Task: estimate the rSCAN result for In2Ga2P3As in R3m.
Answer: me* 0.08 m_0

Q: What does DFT-PBE give for magnesium germanium nitride (MgGeN2) in R3m?
A: The C44 is 53.16 GPa, the Poisson's ratio (Voigt–Reuss–Hill average) is 0.274, the longitudinal wave speed cL in a polycrystal is 7.233 km/s, the polycrystalline shear wave velocity is 4.038 km/s and the Debye temperature from elastic constants is 579.7 K.

Q: What does PBE+U give for GdNi7Au2Ag2 in R-3m?
A: The mean atomic volume is 14.8 A^3/atom.

Q: What does r2SCAN+rVV10 give for Ta2O5 in Pmm2?
A: The me* is 0.59 m_0.

Q: What does DFT (LDA) give for chromium(III) nitride (CrN) in I4/mmm (+2.25% shear strain between [110] and [001]) (remark: doubtful)?
A: The density of states N(E) averaged over approximately EF ± 0.4 eV is 0.783 states/eV per atom.

Q: What does DFT-PBEsol give for K2AuAs in Cmcm (-1% biaxial strain in the (001) plane) (remark: doubtful)?
A: The relative permittivity εr (electronic contribution, averaged over directions) is 7.513 and the polarization-averaged long-wavelength refractive index is 2.741.

Task: estimate the SevenNet-0 (machine-learned potential) result for Ba2CuWO6 in I4/mmm.
Answer: mean atomic volume 14.1 A^3/atom
As measured, Ba2CuWO6 (I4/m) has a volume of 13.37 Å³/atom (diffraction).

Q: What does LAK give for Ti2Se3Te in P3m1?
A: The density of states at the Fermi level is 0.382 states/eV per atom.

Q: What does PET-OMat-S (machine-learned potential) give for LiAlCo4Se8 in F-43m?
A: The shear modulus (VRH average) is 26.30 GPa, the E_Hill is 70.27 GPa, the C11 is 95.07 GPa, the C12 is 59.62 GPa, the C44 is 34.26 GPa and the Poisson's ratio (Voigt–Reuss–Hill average) is 0.336.

Q: What does DFT-PBEsol give for MgTaO3 in Pm-3m?
A: The formation energy per atom is -2.33 eV per atom.

Q: What does PET-OMat-S (machine-learned potential) give for MoFeB8 in C2/m?
A: The compression modulus is 258 GPa.

Q: What does DFT-PBEsol give for KNaO8I2 in R-3m (remark: doubtful)?
A: The formation energy per atom is -0.75 eV per atom.

Q: What does DFT-PBE give for Ga3P2As in P-4m2?
A: The calculated band gap is 1.39 eV.

Q: What does PBE0 give for CdHgSe2 in P3m1?
A: The calculated band gap is 0.93 eV.

Q: What does revPBE give for Ga3PAs2 in Cc?
A: The formation energy per atom is -0.38 eV per atom.

Task: estimate the DFT (LDA) result for γ-TiH in P42/mmc.
Answer: mean atomic volume 9.4 A^3/atom

Q: What does PBE+D3(BJ) give for TaWS2Se2 in P3m1 (+1% biaxial strain in the (0001) plane)?
A: The a-axis length is 3.320 Å, the c is 24.70 Å, the density is 8.266 g/cm^3, the avg. NN distance rNN is 2.498 Å, the shortest S–X distance (X in the first shell) is 2.433 Å and the longest S bond length in the first coordination shell is 2.455 Å.

Q: What does DFT-PBE give for GaAlO3 in R32 (-1.2% biaxial strain in the (10-10) plane)?
A: The c is 13.21 Å, the density is 5.180 g/cm^3, the avg. NN distance rNN is 1.898 Å, the shortest Ga–X distance (X in the first shell) is 1.921 Å, the longest Ga bond length in the first coordination shell is 2.119 Å and the εzz (z normal to the (10-10) plane) is 0.877 %.

Task: estimate the DFT (LDA) result for YScCo2Ga10 in Pmmm.
Answer: mean atomic volume 15.6 A^3/atom

Q: What does DFT-PBEsol give for Ga4NPAs2 in C2?
A: The calculated band gap is 0.42 eV.

Task: estimate the WC result for Pb2GaNbO6 in P4/mmm.
Answer: calculated minimum direct band gap 1.257 eV

Q: What does DFT-PBEsol give for LaLuAl2O6 in P-3m1?
A: The calculated minimum direct band gap is 3.558 eV.

Task: estimate the DFT-PBEsol result for a sheet of H4MgCdO4 (+2% biaxial strain in its plane).
Answer: ionization potential (IP) 4.21 eV

Task: estimate the r2SCAN+rVV10 result for LiF in I4/mmm.
Answer: mean atomic volume 9.8 A^3/atom
Experimentally, LiF (Fm-3m) has a volume of 8.17 Å³/atom (diffraction).

Q: What does DFT-PBE give for TiSnS4 in Imma (+1% uniaxial strain along [010])?
A: The total energy per atom referenced to zero strain is 0.332 meV/atom and the uniaxial stress (+ tensile, − compressive) is 0.544 GPa.

Task: estimate the PET-MAD-S 1.6 (machine-learned potential) result for PbMg4S5 in I4/mmm.
Answer: formation energy per atom -1.41 eV per atom

Q: What does WC give for Hf2SiN4 in Cc?
A: The calculated minimum direct band gap is 2.311 eV.

Task: estimate the DFT-r2SCAN result for LiBiTeO6 in Imma (+1.5% biaxial strain in the (001) plane, other dimensions held).
Answer: mh* (harmonic average over directions) 3.169 m_0, total energy per atom referenced to zero strain 5.003 meV/atom and avg. in-plane stress (+ = tension) 3.348 GPa

Q: What does PET-MAD-S 1.6 (machine-learned potential) give for Hg2ZnTe3 in I-4m2?
A: The compression modulus is 42 GPa.

Task: estimate the PET-OMat-S (machine-learned potential) result for NbSiC2 in R3m.
Answer: wavenumber of the lowest-lying optical phonon at the Brillouin zone centre (negative if imaginary) 150.1 cm⁻¹

Q: What does WC give for Si2GeSn in R3m?
A: The mean atomic volume is 24.0 A^3/atom.

Q: What does DFT-PBEsol give for Cu6TaNbTe8 in P-42m?
A: The mean atomic volume is 25.1 A^3/atom.